Simulation summary

rubidium hexaiodopalladate in Fm-3m, #225 by MACE-MPA-0 (machine-learned potential) -> mean atomic volume 41.1 Å³/atom [experiment: volume 38.87 Å³/atom (diffraction)]
lead(II) oxide in P63mc, #186, 2D sheet, 4 ML by rVV10 (remark: doubtful) -> hole effective mass (harmonic mean over directions) 2.954 mₑ
hexagonal YGaO3 in P63cm, #185 by DD-RSH-CAM -> computed widest band gap in the vicinity of the Fermi level 6.211 eV, computed electronic gap between occupied and empty levels 6.211 eV
strontium phosphide Sr2P in Fd-3m, #227, (001) face, thickness t = 6.2 Å by r2SCAN+D3(BJ) -> γ_surf 0.51 J/m2
scandium palladium phosphide ScPdP in P31m, #157, Ag-on-Pd substitution, 1 out of 9 by rMS-RPBEl (remark: doubtful: the average over energy may be far from the value at the Fermi level itself, and can even change the other way) -> N(E) within ~0.4 eV of EF 0.208 states/eV per atom
intermetallic Sc2HfIn in P4/mmm, #123, (110) face, thickness t = 4.6 Å by HSE06 (remark: doubtful: it includes the strain energy of another functional's geometry) -> γ_surf 1.20 J/m2
intermetallic Ru2Ir2CuAl3 in R-3m, #166, (10-10) face, thickness t = 3.6 Å by HSE06 -> N(E) within ~0.2 eV of EF 0.482 states/eV per atom
Mg2NiCu3 in R-3m, Al substituting for Mg, 1 in 8 by vdW-DF-cx (remark: doubtful: it includes the strain energy of another functional's geometry) -> substitution energy E_sub -0.06 eV
Ga2TeS in C2/m, sheet, 1 layer by PBEsol+D3(BJ) (remark: doubtful) -> hole effective mass (harmonic mean over directions) 3.001 mₑ
rubidium potassium lithium arsenide RbKLiAs in P21/m, #11 by HSE06 -> computed band gap 1.39 eV
B2 LuCd, (110) face, thickness t = 12.8 Å by r2SCAN -> N(E) within ~0.2 eV of EF 0.754 states/eV per atom
Ta2Si3C5 in Cm by PET-OMat-S (machine-learned potential) -> formation energy 0.03 eV per atom